Computed values

Compound & Space group & Case & measured & Functional & Remark & Result \\
\hline
AlY₄Ga₃ & P4/mmm, #123 & - & - & r²SCAN & - & ab-plane electron-phonon resistivity at room temperature 23.30 μΩ-cm; phonon-limited resistivity along the c axis at room temperature 23.48 μΩ-cm; λ_e-ph 0.294; mean free path l_e of conduction electrons at room temperature 9.637 nm \\
cubic perovskite BaMoO₃ & Pm3̄m, #221 & +2.4% biaxial strain in the (001) plane & - & v2-sregTM & - & near-Fermi-level density of states (DOS, window half-width ≈ 0.2 eV) 0.417 states/eV per atom \\
YInO3 & Pnma & -1.5% biaxial strain in the (001) plane & unstrained YInO3 (P63cm): volume 13.86 Å³/atom (diffraction) & CHGNet 0.3.0+D3(BJ) (machine-learned potential) & - & mean atomic volume 13 Å³ per atom \\
MgHgS₂ & Pmc2₁, #26 & - & - & PET-OMat-S+D3(BJ) (machine-learned potential) & - & modulus of rigidity (Hill average) 15.28 GPa; E_VRH 42.13 GPa; total energy with respect to the R3̄m structure -24.14 meV per atom; Voigt-Reuss-Hill Poisson ratio ν_VRH 0.378; speed of sound (longitudinal, polycrystalline) 3.948 km s⁻¹; transverse acoustic velocity v_T in polycrystalline form 1.748 km s⁻¹ \\
Mg₂ScPd₂ & C2/m, #12 & +1.6% uniaxial strain along [001], other dimensions held & - & GGA-PBEsol & - & near-Fermi-level density of states (DOS, window half-width ≈ 0.2 eV) 0.526 states/eV per atom; strain energy 1.939 meV per atom; applied uniaxial stress (σ > 0 for tension) 1.895 GPa \\
Cs2SrMg2S4 & C2/m & - & - & r²SCAN & - & lowest zone-centre optic mode frequency (negative when imaginary) 38.96 cm^-1 \\
LiTa₂NbO₈ & Cm, #8 & - & - & r2SCAN+D3(BJ)-ATM & doubtful & m_h* (harmonic average over directions) 3.897 m_0 \\
SnCd₃Te₄ & I4̄2m, #121 & - & - & LAK & - & E_form -0.4 eV per atom \\
Cs₂BaSrCl₆ & P4/m, #83 & - & - & ωB97X & - & max. Γ phonon freq. (computed cell) 235.1 cm^-1 \\
NbHgI4 & C2/m & - & - & HISS & - & near-Fermi-level density of states (DOS, window half-width ≈ 0.2 eV) 0.147 states/eV per atom \\
Al4P2AsSb & R3m & -1.5% biaxial strain in the (0001) plane & - & GGA-PBEsol & - & lowest zone-centre optic mode frequency (negative when imaginary) 47.10 cm^-1; directionally averaged lattice thermal conductivity κ_L at room temperature 19.74 W/(m K); κ_lat ⊥ c at room temperature 24.95 W/(m K); κ_l,avg (300 K, no isotope scattering) 19.88 W/(m K) \\
Pb₄ZnSe₂Te₃ & R3m, #160 & on the lattice of Pb4CdSe2Te3 & - & GGA-PBEsol & - & lowest zone-centre optic mode frequency (negative when imaginary) -29.00 cm^-1 \\